Computed values

* intermetallic NiWNb2Mo4 (space group P4/mmm, #123), 1 + 1 superlattice: r²SCAN (remark: doubtful: it includes the strain energy of another functional's geometry) ΔHf 0.10 eV atom⁻¹
* intermetallic NbW (space group P4/nmm, #129), 2 + 2 superlattice: PBE calculated density 13.52 g/cm3, mean NN distance 2.786 Å, a 3.228 Å, c 6.526 Å, mean bond length at the W site for 8-fold coordination 2.786 Å, mean bond length at the Nb site for 8-fold coordination 2.825 Å
* Mo2S3Se (space group P3m1, #156): PBE+D3(BJ) calculated Eg 0.70 eV; vs observed: Mo2S3Se (alloy, P63/mmc): optical gap 1.79 eV (1 layer, photoluminescence)
* WTe2, sheet, two layers, parallel, Te over Te: r²SCAN electron affinity 3.59 eV
* In4AlGaAs4Sb2 (space group P3m1, #156), 1 + 1 superlattice: r²SCAN volume 28.7 Å^3/atom
* MoSTe, 2D form, two layers, parallel, Te over S: CHGNet 0.3.0+D3(BJ) (machine-learned potential) binding energy per unit area between the two layers 0.524 J/m2
* W2SiGe (space group Pmm2, #25): PBE ΔHf 0.08 eV atom⁻¹
* DyLuIr6B4 (space group P6/mmm), 1 + 1 superlattice: PBEsol total magnetic moment per atom 0.40 μ_B/atom
* lithium vanadium selenide Li2VSe2 (space group Fmm2, #42): SevenNet-l3i5 (machine-learned potential) volume 20.6 Å^3/atom
* ZnGeAsP (space group P-4, #81), 2 + 2 superlattice: PBEsol calculated Eg 0.78 eV
* molybdenum telluride MoTe2, 2D form, two layers, turned 180°, Te over a hollow: LDA calculated Eg 1.07 eV
* intermetallic TaNbW4 (space group Cmme, #67), 2 + 2 superlattice: MACE-MPA-0 (machine-learned potential) bulk modulus B0 320 GPa
* titanium nickel cobalt silicide TiNiCo2Si2 (space group Pmc21, #26), 1 + 1 superlattice: PBEsol volume 11.8 Å^3/atom
* GaBiSb2Se6 (space group P1, #1), 1 + 1 superlattice: PBE mean bond length at the Ga site for 3-fold coordination 2.432 Å
* Ba2Cd2BiAsF2 (space group P4mm), 1 + 1 superlattice: PBE ΔHf -1.80 eV atom⁻¹
* WSeTe, 2D form, two layers, turned 180°, Se over Te: r2SCAN+rVV10 (remark: doubtful) valence band maximum below the vacuum level 4.09 eV
* NbWCN (space group Pmm2, #25): r²SCAN DOS within ~0.4 eV of EF 0.132 states/eV per atom
* rock salt PbSe: PBE volume 30.1 Å^3/atom; vs observed: volume 28.71 Å³/atom (diffraction)
* BiSbSe3, 2D form, two layers, parallel, Se over Sb: PET-OMat-S+D3(BJ) (machine-learned potential) binding energy per unit area between the two layers 0.342 J/m2
* MgCdO2 (space group P-4m2): SevenNet-0 (machine-learned potential) volume 14.5 Å^3/atom
* Hf2Ti2CN (space group I-4m2, #119), 1 + 1 superlattice: AM05 ΔHf -1.05 eV atom⁻¹
* Si4C2SnGe (space group Pm, #6), 3 + 3 superlattice: PBE calculated density 3.997 g/cm3, mean NN distance 2.058 Å, a 7.287 Å, b 3.641 Å, c 15.39 Å, cell angle beta (conventional cell) 90.12 degrees
* Ti2Cr2CN3 (space group Cmmm, #65), 1 + 1 superlattice: MACE-MPA-0 (machine-learned potential) G_VRH 116.0 GPa, Young's modulus (Voigt–Reuss–Hill average) 297.2 GPa, maximum zone-centre vibrational frequency of the computational cell 529.2 cm⁻¹, Poisson's ratio νH in the Hill approximation 0.282, aggregate compressional wave velocity VP 7.958 km/s, transverse wave speed cT in a polycrystalline solid 4.388 km/s
* Bi2SeTe2, 2D form: HSE06@PBE (remark: doubtful) electron affinity 4.58 eV
* intermetallic SrPt2 (space group Fd-3m, #227): PBE (remark: doubtful) DOS within ~0.4 eV of EF 0.561 states/eV per atom
* vanadium telluride VTe2, 2D form, two layers, turned 180°, Te over a hollow: rev-vdW-DF2 work function Φ 5.18 eV
* HfZrN2 (space group P-6m2): PBE DOS within ~0.4 eV of EF 0.256 states/eV per atom
* intermetallic Y2Ag2MgSn (space group P3m1, #156), 1 + 1 superlattice: PET-MAD-S 1.6 (machine-learned potential) G_VRH 27.43 GPa, Young's modulus (Voigt–Reuss–Hill average) 71.81 GPa, maximum zone-centre vibrational frequency of the computational cell 246.3 cm⁻¹, Poisson's ratio νH in the Hill approximation 0.309, aggregate compressional wave velocity VP 3.991 km/s, transverse wave speed cT in a polycrystalline solid 2.098 km/s
* cubic HfO2 (space group Fm-3m): revPBE CBM effective mass 0.84 m0
* matlockite-type BaFBr (space group P4/nmm): revPBE (remark: doubtful) hole conductivity effective mass (directional harmonic mean) 1.597 m0
* SnS2, sheet, two layers, parallel, S over S: LDA valence band maximum below the vacuum level 6.85 eV
* tungsten nitride W2N (space group R-3m, #166): r2SCAN+rVV10 DOS within ~0.4 eV of EF 0.530 states/eV per atom